Task: estimate the r2SCAN+U result for V3CaO6 [P4_2/nmc, tetragonal].
Answer: magnetization M 0.50 μ_B/atom

Experiment gives Ca3Fe2(Fe1.5V1.5)O12 (alloy, garnet, Ia-3d) a saturation moment per atom of 0.115 μB (ceramic, extrapolated to 0 K).
Q: What does r2SCAN+U give for V3Fe7Ca6O24 [I-43d, cubic]?
A: The magnetization M is 0.12 μ_B/atom.

Task: estimate the r2SCAN meta-GGA result for Pd9Mn2Nb [P4/mmm, tetragonal].
Answer: magnetization M 0.00 μ_B/atom

Q: What does r2SCAN meta-GGA give for Mn3Cr2V [P4/mmm, tetragonal]?
A: The magnetization M is 0.29 μ_B/atom.

Q: What does r2SCAN meta-GGA give for SnFeHf10Sb4 [I422, tetragonal]?
A: The magnetization M is 0.00 μ_B/atom.

Task: estimate the r2SCAN+U+rVV10 result for MnBa2TlCl8 [P-1, triclinic].
Answer: magnetization M 0.33 μ_B/atom

Q: What does r2SCAN+rVV10 give for Np3LaRb4Se8 [R-3m, rhombohedral]?
A: The magnetization M is 0.75 μ_B/atom.

Q: What does r2SCAN meta-GGA give for CuPt8Fe2 [C2/m, monoclinic]?
A: The magnetization M is 0.83 μ_B/atom.

Q: What does r2SCAN+rVV10 give for Ba4AuI2Br [P2/m]?
A: The magnetization M is 0.00 μ_B/atom.

Task: estimate the r2SCAN+U result for VPuF6 [C2/m, monoclinic].
Answer: magnetization M 0.88 μ_B/atom

Q: What does r2SCAN+U give for SrMn(PO4)2 [P-3]?
A: The magnetization M is 0.25 μ_B/atom.

In the lab, NiFe (alloy, Fm-3m) shows a saturation moment per atom of 1.64 μB (magnetic induction).
Task: estimate the r2SCAN meta-GGA result for NiFe [P-3m1, trigonal].
Answer: magnetization M 1.72 μ_B/atom